DFT results

r²SCAN run on HgAg2Br2I2 (P1), +1.5% biaxial strain in (010), no Poisson relaxation finished: theoretical smallest direct gap = 1.603 eV
GGA-PBEsol run on Ga2Ir (P-62m) finished: mean density of states in a window of roughly ±0.2 eV centred on EF = 0.325 states/eV per atom
SCAN+rVV10 run on Heusler ScPd2Sn (Fm-3m), +2% uniaxial strain along [001] finished: volume per atom = 17.2 Å³ per atom [observed: unstrained ScPd2Sn (Fm-3m): volume 17.19 Å³/atom (diffraction)]
mBEEF run on CdAl2Se4 (P-42m) finished: volume per atom = 26.5 Å³ per atom [observed: CdAl2Se4 (I-4): volume 25.20 Å³/atom (diffraction)]
PET-OMAD-S (machine-learned potential) run on Ga4HgP4S (R3m) finished: bulk modulus B0 = 75 GPa
BLYP run on Li2MgCdP2 (P-4m2) finished: theoretical smallest direct gap = 1.634 eV
GGA-PBEsol run on cubic Laves phase Co2Nb, uniaxial strain ∥ [111]: +2% finished: volume per atom = 12.3 Å³ per atom [observed: unstrained Co2Nb (Fd-3m): volume 12.95 Å³/atom (diffraction)]
r²SCAN run on SnPtS2Te2 (P3m1) finished: theoretical electronic band gap = 0.00 eV
PET-OMAD-S (machine-learned potential) run on zinc blende ZnS, applied [110]–[001] shear of +1.5% finished: elastic strain energy = 0.641 meV per atom, shear stress = 0.711 GPa
LDA run on MnCu2GeS2Te2 (Fmm2) (remark: doubtful: it includes the strain energy of another functional's geometry) finished: E_f = -0.09 eV per atom
optB86b-vdW run on MoIr3 (P63/mmc) finished: E_f = -0.35 eV per atom
BLYP run on Ti2VMo2 (R-3m) finished: E_f = -0.11 eV per atom
LDA run on Al4NiCo (P4/mmm) (remark: doubtful) finished: mixing enthalpy with respect to Fm-3m CoAl2 and Fm-3m NiAl2 = -1.796 meV per atom
GGA-PBEsol run on BiTi4Hf4AsSb2 (Amm2) finished: transverse acoustic velocity vT in polycrystalline form = 2.075 km s⁻¹, Debye temperature ΘD from the average sound velocity = 259.1 K
HSE06 run on Mg2SiO4 (Cmc21), biaxial ε∥ = +2.4%, (001) plane finished: theoretical smallest direct gap = 6.303 eV [observed: unstrained Mg2SiO4 (forsterite, Pnma): band gap 8.7 eV (300 K, normal-incidence specular reflectance)]
PBEsol+DMFT run on NbAl3 (Pm-3m) finished: long-time d-shell moment in the paramagnet (maximum over sites) = 0.094 μB, maximum short-time (τ = 0) d-shell moment = 1.705 μB, mass enhancement m*/m = 1.071
GGA-PBEsol run on In3Ga2As4Bi (R3m) finished: mean density of states in a window of roughly ±0.2 eV centred on EF = 0.115 states/eV per atom, shear modulus (VRH average) = 21.59 GPa, E_Hill = 56.99 GPa, elastic stiffness constant C11 = 84.71 GPa, elastic stiffness constant C12 = 37.06 GPa, elastic stiffness constant C13 = 33.67 GPa
GGA-PBEsol run on Nb2Pt (I4/mcm) (remark: without LO-TO splitting) finished: highest phonon wavenumber at q = 0 (without LO–TO splitting) = 268 cm^-1
HSE12s run on Zr3GeO8 (I-42m), biaxial ε∥ = -2%, (110) plane finished: theoretical electronic band gap = 5.84 eV
PET-OMat-S (machine-learned potential) run on Al3AuY3Si2 (P-62m) finished: elastic stiffness constant C44 = 67.45 GPa, isotropic Poisson ratio (VRH) = 0.282, longitudinal sound velocity vl (polycrystalline) = 5.239 km s⁻¹, transverse acoustic velocity vT in polycrystalline form = 2.886 km s⁻¹, Debye temperature ΘD from the average sound velocity = 353.4 K
HSE06 run on PtHfLi4O6 (C2) finished: theoretical electronic band gap = 4.16 eV
PET-OMAD-S (machine-learned potential) run on CdHgMgS3 (Imm2) finished: min. optical phonon freq. at Γ (imag. as negative) = 33.17 cm^-1
GGA-PBEsol run on MgP4 (P21/c) finished: theoretical smallest direct gap = 0.547 eV
GGA-PBEsol run on PbAgSeF (P4/nmm) finished: static dielectric constant = 67.2